Calculations on ThPb2 (P4/nmm) with PET-OMat-S (machine-learned potential) yield a lowest q = 0 optical phonon frequency ν_opt (minus sign if imaginary) of 34.22 1/cm. Calculations on Sn3VS8 (Pmm2) with PBE+D3(BJ) yield a volume per atom of 20.5 A^3/atom. With TASK, we obtain for K2NiO2 (I4/mmm) (under biaxial strain of -3.6% in the (001) plane) a net magnetic moment μ of 0.40 Bohr magnetons per atom. With PBE+D3(BJ), we obtain for ordered WSe1.5Te0.5 (Pmn2_1) a volume per atom of 21.1 A^3/atom. With DFT-LDA, we obtain for GaAlO3 (Pmn2_1) (under biaxial strain of -0.5% in the (001) plane) a calculated lowest direct band-gap energy E_dir of 2.476 eV. When GaAlO3 (alloy, R-3c) is measured, the band gap is 6.45 eV (film, XPS energy-loss onset). With PBE+U, we obtain for Mn2Fe2V2O9 (P-3c1) a net magnetic moment μ of 0.00 Bohr magnetons per atom. With PBE+D3(BJ), we obtain for GeSSe (P3m1) an elastic modulus C44 of 11.09 GPa. Calculations on In3GaSe3S (P3m1) with r2SCAN+rVV10 yield a calculated VBM–CBM gap of 0.90 eV. Calculations on HfFeSe (F-43m) (+2.4% uniaxial strain along [111], other dimensions held) with DFT-LDA yield a DOS at EF of 0.140 states/eV per atom. With MACE-MPA-0 (machine-learned potential), we obtain for HgInSnO4 (Pmc21) a volume per atom of 14.6 A^3/atom. Calculations on Fe9Ga2Al (I4/mmm) with DFT (PBE) yield a volume per atom of 12.1 A^3/atom. Calculations on HfGeO4 (P-42_1m) with hybrid DFT (HSE06) yield a calculated lowest direct band-gap energy E_dir of 4.024 eV. Calculations on Li2InPb (P6_3/mmc) with WC yield a density of states N(E) averaged over approximately EF ± 0.2 eV of 0.431 states/eV per atom. With DFT (PBEsol), we obtain for ordered In0.625Sc0.375N (P-42m) an enthalpy of formation of -0.65 eV/atom. With DFT (PBE), we obtain for NiO (Fm-3m) (under biaxial strain of -1.6% in the (110) plane) (remark: not the ground state) a calculated VBM–CBM gap of 0.00 eV. When unstrained NiO (rock salt, Fm-3m) is measured, the band gap is 3.7 eV. With DFT (PBE), we obtain for TmNiSi (P2_13) a length of lattice vector a of 5.969 Å.